Co₂CuSnGe (space group Pmma) was studied in DFT (PBEsol), where its V/N equals 14 Å^3/atom. Within r2SCAN meta-GGA, La₂YO₃ (space group P-3m1) is found to have a V/N of 16 Å^3/atom. Al4GeSb2Te (space group I-42m) was studied in r2SCAN+rVV10, where its V/N equals 28 Å^3/atom. Within r2SCAN+rVV10, La₅Sb₄Br (space group Immm) is found to have a V/N of 34 Å^3/atom. Within r2SCAN meta-GGA, Yb4Ni2C5 (space group Pmm2) is found to have a V/N of 14 Å^3/atom. Li₂CuP (space group P6₃/mmc) was studied in optB86b-vdW, where its V/N equals 13 Å^3/atom. Measurements on Li2CuP (P63/mmc) find a volume of 13.67 Å³/atom (150 K, diffraction). Within r2SCAN meta-GGA, CaLaPd₂In₄ (space group Amm2) is found to have a V/N of 23 Å^3/atom. Within r2SCAN meta-GGA, Y₅Pb₄ (space group Cmce) is found to have a V/N of 30 Å^3/atom.